Calculated properties

r2SCAN+rVV10, from the optical spectrum run on Cs4PtAu3 intermetallic (P-6m2, hexagonal) finished: Drude plasma energy ħω_p = 3.31 eV
r2SCAN+rVV10 run on rubidium iron selenide (RbFeSe2) (C2/c, monoclinic) finished: magnetization M = 0.00 Bohr magnetons per atom
DFT (r2SCAN) run on perovskite HoScO3(102) slab finished: surface energy σ = 1.65 J/m^2
hybrid DFT (HSE06) run on trirutile-type MgTa2O6 finished: theoretical smallest direct gap = 4.48 eV [experiment: optical gap 4.28 eV (at an unstated temperature, from the absorption edge in transmission, on a single crystal)]
DD-RSH-CAM with spin-orbit coupling run on Sr3Ca3P2Cl6 (I213) finished: theoretical difference between the lowest direct and fundamental band gaps (E_dir − Eg) in DD-RSH-CAM = 0.00 eV
hybrid DFT (HSE06) run on NaSr2IO6 (R-3, rhombohedral) finished: theoretical smallest direct gap = 4.96 eV, theoretical energy gap including spin-orbit interaction = 4.80 eV
DFT (r2SCAN) run on Ca3RhPt2Cd3 intermetallic (P-62m, hexagonal) finished: electrical resistivity due to phonon scattering at 300 K in the direction of highest conductivity, calculated with r²SCAN = 14.48 μΩ-cm, ratio of the largest to the smallest principal resistivity calculated with r2SCAN = 1.53, ρph(77 K) from Ziman's formula with r2SCAN = 3.21 μΩ-cm, temperature coefficient of the phonon-limited resistivity at 300 K in r2SCAN = 0.348 % per K, Drude relaxation time at 300 K = 27.6 fs, plasma energy ħω_p (r2SCAN) = 3.29 eV
DFT (r2SCAN) run on LaCuGe2 (Cmcm) finished: density ρ = 7.17 g/cm3, E_hull (compound itself excluded from the hull) = -16 meV atom⁻¹, cohesion energy = 4.57 eV/atom, density of states at the Fermi level = 0.27 per eV per atom
DFT (r2SCAN) run on calcium rhodium phosphide (CaRh6P4) (P-6m2, hexagonal) finished: atomic volume = 14.1 Å^3/atom
DFT-PBEsol run on ScCuBe4 intermetallic (Cmmm, orthorhombic) finished: resistivity of a square wire of width 8 nm at 300 K = 17.3 μΩ-cm
r2SCAN, harmonic run on K3Pd4Au11 intermetallic (P6/mmm, hexagonal), at: L finished: r2SCAN frequency of the lowest optical mode at Γ (negative values denote imaginary frequencies) = 41 cm⁻¹, maximum Γ-point phonon frequency ω_max (r²SCAN, no non-analytic term correction) = 206 cm⁻¹, minimum r2SCAN phonon frequency at cell-doubling zone-boundary points (negative if imaginary) = 15 cm⁻¹, largest imaginary phonon frequency (r2SCAN, given as negative, 0 if none) = 0 cm⁻¹, highest phonon frequency calculated with r2SCAN = 207 cm⁻¹, average phonon frequency ⟨ω⟩ calculated with r2SCAN = 103 cm⁻¹
DFT-PBEsol run on Rh2TaSn intermetallic (I4/mmm, tetragonal) finished: formation energy from the elements = -0.47 eV/atom